DFT results

Compound, Space group, System, Functional, Remark, ω_max(Γ) [cm⁻¹], observed
RaCd2Sb2, "P-3m1, no. 164", P = 2 GPa, DFT (r2SCAN), without LO-TO splitting, 143, -
LiAgAl2Se3Te, "P1, no. 1", -, DFT (PBEsol), without LO-TO splitting, 360, -
AgMnO2, "C2/m, no. 12", -, MACE-MPA-0 (machine-learned potential), not the ground state; without LO-TO splitting, 569, -
LuAgSSe, "R-3m, no. 166", -3% (11-20) biaxial strain, DFT (PBEsol), without LO-TO splitting, 308, -
Ag2Cu2TiSe4, "I-42m, no. 121", using the Ag2Cu2TiS4 cell parameters, MACE-MPA-0 (machine-learned potential), without LO-TO splitting, 321, -
Cu8Co, I4/mmm, on the lattice of Cu8Al, DFT (PBEsol), without LO-TO splitting, 226, -
VPd7, "I4/mmm, no. 139", -, DFT (r2SCAN), without LO-TO splitting, 228, -
Nb3Rh, "Pm-3n, no. 223", +0.75% (001) biaxial strain, PET-MAD-S 1.6 (machine-learned potential), without LO-TO splitting, 289, -
BaWF6, Fm-3m, +2% uniaxial strain along [001], DFT (r2SCAN), without LO-TO splitting, 625, -
Nb2S, "P4/nmm, no. 129", uniaxially strained by +2% along [110], rVV10, without LO-TO splitting, 301, -
ZnS, P3m1, -, Stillinger-Weber (force field), without LO-TO splitting, 473, ZnS (F-43m): highest zone-centre phonon 276.9 cm⁻¹ (inelastic neutron scattering at room temperature)
L21 TiCo2Al, -, -, SOGGA, without LO-TO splitting, 360, -
YAgOS, "R-3m, no. 166", -, hybrid DFT (HSE06), without LO-TO splitting, 498, -
HfSi2GeO8, "Cmm2, no. 35", -, MACE-MPA-0 (machine-learned potential), without LO-TO splitting, 894, -
Cs2Li2SSe, P4mm, -, DFT (PBEsol), without LO-TO splitting, 367, -
CaSnC4N4S4, "C2, no. 5", using the CaPbC4N4S4 cell parameters, DFT (PBEsol), without LO-TO splitting, 2047, -
Cs2NaAlF6, Fm-3m, -, SevenNet-0 (machine-learned potential), without LO-TO splitting, 505, -
Zr2AgAl, "P4/mmm, no. 123", -, EAM (force field), without LO-TO splitting, 232, -
HfZr2SnO8, "P-42m, no. 111", -, MACE-MPA-0 (machine-learned potential), without LO-TO splitting, 713, -
Ga3Al3TeSe2S3, P31m, -, r2SCAN+D3(BJ), without LO-TO splitting, 427, -
BaMgSe2, "P6_3/mmc, no. 194", -, MACE-MPA-0 (machine-learned potential), without LO-TO splitting, 255, -
Hg2Zn2Se3Te, Pm, -, DFT (r2SCAN), without LO-TO splitting, 205, -
BaMgTe2, R3m, -, DFT (PBEsol), without LO-TO splitting, 221, -
ZrTiMo, P3m1, -, DFT (PBEsol), without LO-TO splitting, 210, -